## AlBNAs in R3m, #160
PBEsol results
formation energy: -0.60 eV per atom

## SrFeO₂ in P4/mmm, #123
PBEsol results
formation energy: -2.03 eV per atom

## ordered ZnS₀.₅Se₀.₅ in F4̄3m, #216
PET-OMAD-S (machine-learned potential) results
formation energy: -0.74 eV per atom

## HfGeSi in Fdd2, #43
r²SCAN+SOC results
remark: doubtful: it includes the strain energy of another functional's geometry
formation energy: -0.43 eV per atom

## BaSb2 in P21/m
PBEsol results
formation energy: -0.81 eV per atom

## GeTe in Ibam, #72
rev-vdW-DF2 results
formation energy: 0.07 eV per atom
lab value: GeTe (R3m): formation enthalpy = -7.8 kcal/mol (298 K)

## HfTa₂Nb₂Si₅ in R3m, #160
SevenNet-0 (machine-learned potential) results
remark: doubtful: it relaxed to a cell whose proportions differ from the given one's by over 8%
formation energy: -0.42 eV per atom

## Sr₂AlTaO₆ in P4/mmm, #123
PBE results
formation energy: -3.03 eV per atom

## Li₃SrGaTe₄ in P4̄3m, #215
SevenNet-0+D3(BJ) (machine-learned potential) results
formation energy: -0.70 eV per atom

## WNb3STe7 in Pm
MACE-MPA-0 (machine-learned potential) results
remark: doubtful: it includes the strain energy of another functional's geometry
formation energy: -0.42 eV per atom

## In₂Al₂As₃Bi in Pm, #6
PBEsol+D3(BJ) results
formation energy: -0.10 eV per atom

## Ti₂NbNiSi₈ in Pmm2, #25
PBE results
formation energy: -0.34 eV per atom

## FePO4 in Cmcm
PBE results
formation energy: -1.78 eV per atom
lab value: FePO4 (phase not stated): formation enthalpy = -299.6 kcal/mol (298 K)

## InGaAlSb₃ in Cm, #8, relaxed from Cm polymorph 1
LAK results
remark: doubtful: it includes the strain energy of another functional's geometry
formation energy: -0.25 eV per atom

## TaV₂W₃ in Cmmm, #65
SevenNet-l3i5 (machine-learned potential) results
formation energy: -0.11 eV per atom

## BaMnAsBi in I4/mmm, #139
PET-OMat-S (machine-learned potential) results
formation energy: -0.52 eV per atom

## HfMoCSi in R3m
PET-MAD-S 1.6 (machine-learned potential) results
formation energy: -0.47 eV per atom

## AgCu₅Sn₂ in Pm, #6
optB88-vdW results
remark: doubtful: it includes the strain energy of another functional's geometry
formation energy: 0.19 eV per atom

## La₂BiAlO₆ in C2/m, #12
LDA results
formation energy: -3.07 eV per atom

## Sn₃S₂Se in P3̄m1, #164
PBE results
formation energy: -0.41 eV per atom

## LaScAl₂O₆ in I4̄2m, #121
PBEsol results
formation energy: -3.29 eV per atom

## W2MoNbS8 in P3m1
rev-vdW-DF2 results
remark: doubtful: it includes the strain energy of another functional's geometry
formation energy: -1.06 eV per atom

## PbSnCS in R3m, #160
rev-vdW-DF2 results
formation energy: 0.47 eV per atom

## Heusler Ni₂MnSn in Fm3̄m, #225
PBEsol results
formation energy: -0.16 eV per atom
lab value: formation enthalpy = -118.8 kJ/mol (298 K, direct reaction calorimetry)